Task: estimate the DFT-PBEsol result for Pd₅MnIn₄ in No. 123 (remark: not the ground state).
Answer: volume 16.5 Å³ per atom

Q: What does SevenNet-l3i5+D3(BJ) (machine-learned potential) give for C₁₈H₁₄O₂S₂ in No. 2?
A: The volume is 9.8 Å³ per atom.
Experiment gives C18H14O2S2 (P-1) a volume of 10.94 Å³/atom (293 K, diffraction).

Task: estimate the optB88-vdW result for TiPtS2Se2 in P-3m1 (-1.5% biaxial strain in the (11-20) plane).
Answer: volume 20.7 Å³ per atom

Q: What does DFT-PBEsol give for Au₄Ag₃InCo₂ in No. 38 (remark: not the ground state)?
A: The volume is 16.0 Å³ per atom.

Task: estimate the MACE-MPA-0 (machine-learned potential) result for Cd₂MgTe₃ in No. 9 (+1% uniaxial strain along [010]).
Answer: volume 36.2 Å³ per atom

Q: What does BLYP give for VNbCr₂O₈ in No. 47?
A: The volume is 10.9 Å³ per atom.

Task: estimate the DFT-PBEsol result for Ir₂Nb₃Zr₃ in No. 25.
Answer: volume 17.8 Å³ per atom

Task: estimate the PET-OMAD-S+D3(BJ) (machine-learned potential) result for C₆H₈N₈O₈ in No. 12.
Answer: volume 9.4 Å³ per atom
When C6H8N8O8 (C2/m) is measured, the volume is 9.69 Å³/atom (294 K, diffraction).

Task: estimate the PET-OMat-S (machine-learned potential) result for SnNiMn in No. 216.
Answer: volume 17.0 Å³ per atom

Task: estimate the DFT (LDA) result for TiSe₂ in No. 186 (-3% biaxial strain in the (0001) plane).
Answer: volume 19.5 Å³ per atom
In the lab, unstrained TiSe2 (P-3m1) shows a volume of 21.80 Å³/atom (diffraction).

Q: What does CHGNet 0.3.0 (machine-learned potential) give for CoNiCu4Al4 in Cm (at 1.5 GPa)?
A: The volume is 13.1 Å³ per atom.

Q: What does MACE-MPA-0 (machine-learned potential) give for Zn₃GeO in No. 221?
A: The volume is 15.1 Å³ per atom.

Task: estimate the hybrid DFT (HSE06) result for Zn₂Hg₂SeTe₃ in No. 115.
Answer: volume 30.4 Å³ per atom

Q: What does PET-OMAD-S (machine-learned potential) give for Hg₉PbMg₂S₆Te₆ in No. 8?
A: The volume is 30.1 Å³ per atom.

Task: estimate the MACE-MPA-0 (machine-learned potential) result for MgMnFe2N in P4/mmm.
Answer: volume 11.5 Å³ per atom

Q: What does CHGNet 0.3.0 (machine-learned potential) give for NiTi₄Hf₂Sb in No. 6 (+0.8% biaxial strain in the (100) plane)?
A: The volume is 18.2 Å³ per atom.

Task: estimate the MS-B86bl result for Pd₂BaSb₂ in No. 139 (+3.6% uniaxial strain along [100]).
Answer: volume 25.3 Å³ per atom

Task: estimate the EAM (force field) result for Cu₃Pt₂Co in No. 47 (+1% biaxial strain in the (001) plane).
Answer: volume 12.4 Å³ per atom

Task: estimate the DFT-PBEsol result for Cu₃Pd₂Co₂ in No. 44 (+1% uniaxial strain along [100]).
Answer: volume 12.2 Å³ per atom

Q: What does DFT-PBEsol give for Cu₂SrO₃ in No. 59 (at 10 GPa)?
A: The volume is 11.9 Å³ per atom.

Q: What does DFT-PBEsol give for MnFeCo3Ni3 in Cmmm?
A: The volume is 10.6 Å³ per atom.

Task: estimate the DFT-PBEsol result for BiZnAg in No. 12 (+1.2% biaxial strain in the (010) plane).
Answer: volume 22.0 Å³ per atom

Task: estimate the PET-MAD-S 1.6 (machine-learned potential) result for Co₄Zr₃Si₄ in No. 71 (-0.8% biaxial strain in the (001) plane).
Answer: volume 13.8 Å³ per atom

Task: estimate the DFT (r2SCAN) result for Ta₄Zr₃C₇ in No. 160 (-1.5% biaxial strain in the (0001) plane).
Answer: volume 11.6 Å³ per atom